First-principles data

Within DFT (r2SCAN), Ta₂MoIr (#123) is found to have an average volume per atom of 16.4 A^3/atom.
SrCaCl₄ (#129) (superlattice with a 2 + 2 repeat) was studied in PET-MAD-S 1.6 (machine-learned potential), where its E_form equals -2.79 eV atom⁻¹.
Within DFT (PBEsol), In₇Al (#225) is found to have an average volume per atom of 24.5 A^3/atom.
HfZr₃Ir₄As₄ (#215) was studied in PET-OMAD-S (machine-learned potential), where its bulk modulus B0 equals 148 GPa.
Within r2SCAN+D3(BJ), hafnium silicate (#141) is found to have an average volume per atom of 10.7 A^3/atom. As measured, it has a volume of 10.73 Å³/atom (diffraction).
gallium(II) sulfide (#166) was studied in rev-vdW-DF2, where its average volume per atom equals 21.8 A^3/atom. As measured, GaS (P63/mmc) has a volume of 21.57 Å³/atom (diffraction).
Within PET-OMAD-S (machine-learned potential), Zr2Sn (I4/mmm) is found to have an average volume per atom of 21.8 A^3/atom.
Within DFT (PBEsol), ZnTlAlSe3Te (P1) (-1.5% biaxial strain in the (001) plane) is found to have a strain energy Es of 2.376 meV/atom and a mean biaxial stress (tension positive) of -0.957 GPa.
Ru₃Ir (#194) was studied in DFT (r2SCAN), where its E_form equals -0.06 eV atom⁻¹.
MnAlSn (#107) was studied in hybrid DFT (HSE06), where its average volume per atom equals 15.0 A^3/atom.
AgP2 (P21/c) was studied in DFT (r2SCAN), where its average volume per atom equals 18.9 A^3/atom. In experiments on it, the volume is 18.76 Å³/atom (diffraction).
Within SevenNet-l3i5 (machine-learned potential), MgZnY₄Sc₂N₂ (#139) (remark: doubtful: the cell and its end members may not have kept one structure) is found to have a mixing energy relative to MgY₂ScN and ZnY₂ScN in the P4/mmm structure of 7.437 meV/atom.